Computed values

Calculations on B2Al5P7 in R3m (at 6 GPa) with CHGNet 0.3.0 (machine-learned potential) (remark: doubtful: it relaxed to a cell whose proportions differ from the given one's by over 8%) yield a mean atomic volume of 16.6 A^3/atom. Calculations on LaEuMn₂O₆ in P4/mmm with PBEsol yield a mean atomic volume of 11.1 A^3/atom. With SCAN+rVV10, we obtain for HfTi₃CrC₅ in R3m ((0001) biaxial strain, ε = -2.25%) a mean atomic volume of 9.8 A^3/atom. With r2SCAN, we obtain for Cu₂AlGaO₄ in P6̄m2 a mean atomic volume of 10.4 A^3/atom. With PBEsol, we obtain for Sr₂Au₆In in Fm3̄m a mean atomic volume of 23.3 A^3/atom. Calculations on CaC₄O₄ (calcium squarate) in I4₁/amd (-1.6% uniaxial deformation along [100]) with HSE06 yield a mean atomic volume of 13.5 A^3/atom. Calculations on Ca3In4Al2 in C2/m with PBEsol yield a mean atomic volume of 24.5 A^3/atom. With HSE06+D3, we obtain for C12H12Te4 in C2/m (at 4.5 GPa) a mean atomic volume of 11.1 A^3/atom. With MACE-MPA-0 (machine-learned potential), we obtain for Ba₃Ga₂Ge₂ in Immm ((001) biaxial strain, ε = +1.2%) a mean atomic volume of 31.8 A^3/atom. With EAM (force field), we obtain for ZrPt₇ in Fm3̄m (-3% uniaxial deformation along [111]) a mean atomic volume of 16.1 A^3/atom. With GFN1-xTB (tight binding), we obtain for Al₂Ga₃P₄As in R3m a mean atomic volume of 22.1 A^3/atom. With r2SCAN, we obtain for LiGaPb₂O₆ in P3̄1m a mean atomic volume of 11.8 A^3/atom. With rVV10, we obtain for C10H10AuN2S8 in P-1 a mean atomic volume of 13.2 A^3/atom. When it is measured, the volume is 13.30 Å³/atom (150 K, diffraction). With PBEsol, we obtain for Zr₄Pt₇Ge₆ in Im3̄m (under 10 GPa pressure) a mean atomic volume of 15.8 A^3/atom. Calculations on Cd2Hg4S3Se3 in Cm with PET-MAD-S 1.6 (machine-learned potential) yield a mean atomic volume of 27.6 A^3/atom. Calculations on CoNi₂Ge₄ in C2/m with MACE-MPA-0 (machine-learned potential) yield a mean atomic volume of 14.5 A^3/atom. Calculations on infinite-layer SrCuO2 in P4/mmm (at 4 GPa) with HSE06 yield a mean atomic volume of 12.8 A^3/atom. With r2SCAN, we obtain for TlMgSbBr₆ in P312 (under 0.5 GPa pressure) a mean atomic volume of 34.0 A^3/atom. With PBEsol, we obtain for Sc2TiNbGe2 in P-4m2 a mean atomic volume of 18.2 A^3/atom. With LDA, we obtain for GaIn₃N₃As in P3m1 a mean atomic volume of 16.4 A^3/atom. With PBEsol, we obtain for BaMgAgGa in R3m (+1.2% uniaxial strain along [0001]) a mean atomic volume of 27.6 A^3/atom. With MEAM (force field), we obtain for Co₃Ni in R3̄m ((0001) biaxial strain, ε = -3%) a mean atomic volume of 10.6 A^3/atom. With r2SCAN, we obtain for Nb₂Ta₃Mo₄ in P3̄m1 a mean atomic volume of 16.8 A^3/atom. Calculations on TiWCSi in R3m ((0001) biaxial strain, ε = -1.2%) with PET-MAD-S 1.6 (machine-learned potential) yield a mean atomic volume of 12.7 A^3/atom.